Computed values

| compound | symmetry | case | theory | volume per atom [Å³/atom] | measured |
|---|---|---|---|---|---|
| GaAgY₂ | P4/mmm, #123 | at 3 GPa | PBEsol | 21.6 | - |
| Fe3CoPt3 | Cm | - | PBEsol | 13.0 | - |
| Sn₂PbBaO₆ | P4/mmm, #123 | - | PBEsol | 13.8 | - |
| Fe₂₄Ti₄Hf | I4̄3m, #217 | - | PBE | 12.3 | - |
| ordered Sn₀.₀₆₂₅Ge₀.₀₆₂₅Si₀.₈₇₅ | P4̄2m, #111 | +1.6% biaxial strain in the (001) plane | PET-OMat-S (machine-learned potential) | 21.8 | - |
| KLiTaNbO6 | R3 | - | MACE-MPA-0+D3(BJ) (machine-learned potential) | 12.5 | - |
| double perovskite MoCoBa₂O₆ | - | at 10 GPa | vdW-DF2 | 13.3 | MoCoBa2O6 (Fm-3m) at ambient pressure: volume 13.22 Å³/atom (diffraction) |
| CoCuAl2 | P4/mmm | - | PBE | 12.5 | - |